Experiment gives AlP (F-43m) a static permittivity of 9.8 (compilation). Calculations on cubic aluminum monophosphide with revPBE+D3 yield an ε(0) of 10.0.
Measurements on PbSe (Fm-3m) find a volume of 28.45 Å³/atom (120 K, diffraction). With PBE+D3, we obtain for rocksalt lead monoselenide (Fm-3m, cubic) a V/N of 28.8 Å^3/atom.
As measured, TlSbS2 (P-1) has a = 6.123, b = 6.293, c = 11.838 Å (on the paper's own axes). Calculations on weissbergite (thallium antimony disulfide) (P-1, triclinic) with DFT-PBEsol yield a cell length a of 6.056 Å, a unit cell dimension b of 6.279 Å, a unit-cell parameter c of 11.676 Å, a unit cell angle ∠(b, c) of 102.53 °, a β angle of 96.65 ° and a γ of 104.88 °.
Calculations on eta-TiNi3 (P63/mmc) with vdW-DF3-opt2 yield a single-crystal elastic constant C33 of 379 GPa, a single-crystal elastic constant C44 of 88.2 GPa and a single-crystal elastic constant C66 of 106 GPa.